DFT results

r2SCAN+D3(BJ)-ATM run on MgVO3 (space group Cmcm), Na_Mg, 1 out of 6 finished: substitution energy = 2.18 eV
LC-ωPBE run on In2Al3N5 (space group C2), Mg_Al (site 1 of 2), 1 out of 9 (remark: doubtful) finished: theoretical widest gap near the Fermi level = 4.788 eV, theoretical gap between filled and empty levels = 4.788 eV
HSE06 run on Cd2HgSeTe2 (space group C2), neutral V_Se, 24-atom simulation cell, with respect to the elemental phases (remark: doubtful: it includes the strain energy of another functional's geometry) finished: defect formation energy = 2.27 eV
SCAN+rVV10 run on tantalum disulphide (space group R-3m), Te_S (site 2 of 2), 1 out of 16 (remark: doubtful: it includes the strain energy of another functional's geometry) finished: substitution energy = 1.50 eV
SG4 run on Ba2ZrTaO6 (space group Fm-3m) finished: volume = 14.1 Å³/atom
MACE-MPA-0 (machine-learned potential) run on tetragonal iron hemiboride finished: volume = 9.0 Å³/atom; vs experimental value: volume 9.24 Å³/atom (diffraction)
PBEsol run on CaMg4Rh (space group Pmma), neutral Mg_Rh, 24-atom simulation cell, with respect to the elemental phases (remark: doubtful) finished: defect formation energy = 1.96 eV
PBEsol run on LiMgPdSn-type CrFeCoGe finished: bulk modulus = 242 GPa